DFT results

According to PBEsol, nickel substituting for rhodium (next to 8 Rh and 4 Ru) in Rh5Ru4 [I4/mmm] (1 in every 15 substituted) has a substitution energy of 0.3 eV.
According to PBEsol, Rb2CuAuCl2Br4 [I4/mmm] has a volume of 29 Å³ per atom.
At the r²SCAN level, GdCuS2 [P21/c] shows a volume of 19 Å³ per atom. Experimentally, it has a volume of 18.79 Å³/atom (diffraction).
At the r²SCAN level, In2ScAgPd2 [I4mm] shows a volume of 18 Å³ per atom.
At the vdW-DF-cx level, Hg substituting for Al in VNi2Al [Fm-3m] (1 in 8) (remark: doubtful: it includes the strain energy of another functional's geometry) shows a substitution energy of 1.7 eV.
At the HSE06 level, gallium substituting for aluminum in antiperovskite AlY3C (1 in every 8 substituted) (remark: doubtful: it includes the strain energy of another functional's geometry) shows a substitution energy of -0.3 eV.
According to LDA, a neutral vacancy on the bismuth sublattice in BiInTi6 [Pm-3] (supercell size: 32 atoms) has a density of states within about 0.4 eV of the Fermi level of 1.599 states/eV per atom.
At the r²SCAN level, Hf4C2SbAs [P-6m2] shows a lattice constant a of 3.419 Å and a lattice constant c of 13.09 Å.